r2SCAN predicts that calcium metaniobate (CaNb2O6) (Pbcn) has an atomic volume of 12.6 Å³ per atom. In the lab, it shows a volume of 12.41 Å³/atom (diffraction).
PBEsol gives BiTeO4 (Cc) an atomic volume of 13.9 Å³ per atom.